First-principles data

A two-dimensional (2D) nanosheet of Ge2Sb2S5 was studied in HSE06, where its calculated smallest direct gap equals 1.043 eV. YGaN2 in R-3m was studied in optB88-vdW, where its calculated smallest direct gap equals 1.759 eV. SiC in P3m1 (+3% biaxial strain in the (10-10) plane) was studied in HSE06, where its calculated smallest direct gap equals 3.815 eV. Measurements on unstrained SiC (cubic, F-43m) find a smallest direct gap of 6.0 eV (300 K). Within GW (G0W0 from PBE), Mg3SeTe2 in P3m1 is found to have a calculated smallest direct gap of 3.088 eV. Within LDA, trigonal indium sulphide in P-3m1 is found to have a calculated smallest direct gap of 0.920 eV. As measured, In2S3 (β, I41/amd) has a smallest direct gap of 2.03 eV (300 K, optical). Within HSE06+D3(BJ), silicon dioxide (SiO2) in P6422 ((0001) plane strained biaxially by -0.8%) is found to have a calculated smallest direct gap of 7.662 eV. Measurements on unstrained SiO2 (P42/mnm) find an optical gap of 8.75 eV (single crystal, 290 K, optical absorption threshold). Within LDA, a two-dimensional (2D) nanosheet of GeSSe (isotropic in-plane strain of +1.5%) (remark: doubtful: the gap is so narrow that the bands may be crossed or inverted) is found to have a calculated smallest direct gap of 0.707 eV. ZrTi3O8 in C222 ((010) plane strained biaxially by +2.4%) was studied in HSE03, where its calculated smallest direct gap equals 3.276 eV. Within RPBE, calcite-type cadmium carbonate is found to have a calculated smallest direct gap of 3.686 eV. Within PW91, a two-dimensional (2D) nanosheet of Sn2SSe (using the Ge2SSe cell parameters) is found to have a calculated smallest direct gap of 1.296 eV. Within LDA, cubic SrTiO3 in Pm-3m (-1% biaxial strain in the (001) plane) is found to have a calculated smallest direct gap of 2.096 eV. When unstrained SrTiO3 (cubic perovskite, Pm-3m) is measured, the smallest direct gap is 3.77 eV (single crystal, 300 K, spectroscopic ellipsometry). Within GW (G0W0 from LDA), AgScF4 in P4/mmm (at 16 GPa) is found to have a calculated smallest direct gap of 4.808 eV. Within HSE06@PBE, In2AlAs3 in Cc ((010) plane strained biaxially by -2%) is found to have a calculated smallest direct gap of 1.094 eV. YAl3O6 in C2/m ((001) plane strained biaxially by -1.2%) was studied in HSE06@PBE, where its calculated smallest direct gap equals 6.525 eV. Within LDA, wurtzite cuprous chloride in P63mc (+3% equibiaxial strain in (0001), other strain components zero) is found to have a calculated smallest direct gap of 0.940 eV. In experiments on unstrained CuCl (F-43m), the band gap is 3.3 eV. A two-dimensional (2D) nanosheet of hafnium disulphide (HfS2) (in-plane uniaxial ε = +3%, ⊥ shortest lattice translation) was studied in HSE06, where its calculated smallest direct gap equals 2.740 eV. HZO (HfZrO4) in Pmmn ([100] axis strained uniaxially by +1%) was studied in GW (G0W0 from PBE), where its calculated smallest direct gap equals 5.852 eV. ZrSi2N4 in Pm was studied in PBEsol, where its calculated smallest direct gap equals 2.232 eV. Within HSE06, Na2Ge2Se5 in Cmcm ([010] axis strained by -2.4%, remaining dimensions unchanged) is found to have a calculated smallest direct gap of 2.570 eV. Within GW (G0W0 from PBEsol), cesium hexafluorostannate (Cs2SnF6) in Fm-3m is found to have a calculated smallest direct gap of 9.800 eV. Within HSE06, Cs2Ge2Cl3Br3 in P-4m2 is found to have a calculated smallest direct gap of 1.385 eV. AgNaBr2 in R-3m was studied in HSE06@PBE, where its calculated smallest direct gap equals 3.584 eV. Within PBE+D3(BJ), CuAgAl2Se4 in I-4 (+2% biaxial strain in the (001) plane) is found to have a calculated smallest direct gap of 0.894 eV. Ruddlesden–Popper Li2SrNb2O7 in Cmcm (+1.5% equibiaxial strain in (001), other strain components zero) was studied in PBE, where its calculated smallest direct gap equals 1.789 eV.